Calculated properties

Compound, Symmetry, observed, Method, Result
LuOCl, P2₁3, LuOCl (phase not stated): formation enthalpy = -227 kcal/mol (298 K), r²SCAN, formation energy -3.3 eV atom⁻¹
cinnabar-type HgO, -, "HgO (Pnma): band gap = 2.19 eV (powder, photoconductivity)", HSE06, computed VBM–CBM gap 2.4 eV